Calculated properties

We ran DFT-PBE on YBa2Cu3O7 (space group Pmmm, no. 47) and found that its DOS near E_F (about ±0.4 eV) is 0.332 states/eV per atom.

We ran PBE0@PBE on a Cs atom occupying a Rb lattice site (Cs_Rb) in RbNaH2 (space group P4/mmm, no. 123) (1 in 8) and found that its calculated largest E_g near the Fermi energy is 3.537 eV and its calculated energy of the lowest unoccupied state relative to the highest occupied state is 3.537 eV.

When a neutral interstitial C atom (C_i) in manganese (Mn) (space group Fm-3m, no. 225) (27-atom cell) is calculated with DFT-PBE (remark: doubtful), the DOS near E_F (about ±0.4 eV) is 1.389 states/eV per atom.

We ran DFT-PBE on Au substituting for Zn in Mg2ZnS3 (space group Immm) (1 in 5) and found that its substitutional energy is 1.9 eV.

We ran DFT-PBEsol on Au substituting for Ag in CoAgAl2 (space group P4/mmm) (under -3% of biaxial strain in the (001) plane (on the ordered crystal's own axes), 1 in 8) and found that its lattice constant a is 2.764 Å, its c-axis lattice parameter is 7.032 Å, its ⟨d⟩ from the doped site to its 12 NNs is 2.819 Å and its relative change in volume per atom is -0.125 %.

When a Nb atom occupying a Sc lattice site (Nb_Sc) in SrScB4C4 (space group P4/m, no. 83) (1 in 4) is calculated with DFT-PBEsol, the substitutional energy is 2.1 eV.

We ran WC on Mg2ZnCd5O8 (space group Pm, no. 6) and found that its calculated band gap E_g is 0.2 eV.

When wurtzite germanium carbide(10-10) surface (space group P63mc, no. 186) (5.6 Å film, hydrogen-capped) is calculated with DFT-PBEsol, the film thickness t between the outermost non-hydrogen atom centers is 3.700 Å and the d_min (non-H atoms only) is 1.968 Å.

When a neutral Al vacancy (V_Al) (site 2 of 2) in Ga2AlN3 (space group P3m1, no. 156) (36-atom cell) is calculated with DFT-PBE, the total magnetic moment per cell is 3 Bohr magnetons and the largest local spin magnetic moment μ_spin is 0.466 Bohr magnetons.

When an ultrathin sheet of iron oxychloride (FeOCl) (space group Pmmn, no. 59) (2 layers) is calculated with rev-vdW-DF2 (remark: not the ground state), the workfunction is 6.6 eV.

We ran DFT (LDA) on Ti5NiBPbSi (space group Pm, no. 6) and found that its DOS near E_F (about ±0.4 eV) is 0.939 states/eV per atom and its formation energy referenced to the Amm2 phases of Ti5NiBSi2 and Ti5NiBPb2 is 14.14 meV atom⁻¹.

When the (110) facet of sinoite (disilicon dinitride oxide) (4.7 Å film) is calculated with PBE0@PBE, the calculated band gap E_g is 5.6 eV.

We ran PBE+D3(BJ) on an In atom occupying a Hf lattice site (In_Hf) (next to 6 S) in Hf2S3Se (space group P3m1, no. 156) (1 in 8) and found that its substitutional energy is 4.4 eV.

When rock salt lanthanum antimonide(001) surface (space group Fm-3m, no. 225) (19.6 Å film) is calculated with rev-vdW-DF2 (remark: doubtful: it includes the strain energy of another functional's geometry), the surface formation energy is 0.7 J m-2.

We ran DFT-r2SCAN on HfTiV2O8 (space group P2, no. 3) and found that its net magnetization is 0.2 μB per atom.

We ran RPBE on face-centered cubic palladium(111) surface (15.7 Å film) and found that its workfunction is 4.9 eV. Experimentally, it has a work function of 5.55 eV ((111) face).

We ran WC on L11 PtCu(11-20) surface (space group R-3m, no. 166) (8.2 Å film) (remark: doubtful: it includes the strain energy of another functional's geometry) and found that its surface formation energy is 2.3 J m-2.

When a N atom occupying an O lattice site (N_O) in rhombohedral lanthanum aluminate (space group R-3c, no. 167) (16.7% N) is calculated with RPBE, the total magnetic moment per cell is 1 Bohr magnetons and the largest local spin magnetic moment μ_spin is 0.614 Bohr magnetons.

When Mg2Zn2CdO5 (space group Cm) is calculated with MACE-MPA-0 (machine-learned potential), the mean atomic volume is 13 Å³/atom.

We ran HSE06@PBE on chalcopyrite magnesium silicon nitride and found that its calculated min. direct gap is 4.975 eV. Experiment gives MgSiN2 (Pna21) a smallest direct gap of 6.35 eV (film, optical transmittance).

We ran vdW-DF-cx on TaNb2V3N6 (space group P31m, no. 157) and found that its DOS near E_F (about ±0.4 eV) is 0.561 states/eV per atom.

We ran DFT-PBEsol on an ultrathin sheet of ZrSnTi2Se8 and found that its workfunction is 5.5 eV.

When the (10-11) surface of GeSb2Se2Te2 (space group R-3m) (10.6 Å film) is calculated with DFT-PBEsol, the surface formation energy is 0.3 J m-2.

We ran DFT-PBE on a Ga atom occupying a C lattice site (Ga_C) (site 1 of 3) in C3GeSi6 (space group Cm, no. 8) (1 in 9) and found that its DOS near E_F (about ±0.4 eV) is 0.149 states/eV per atom.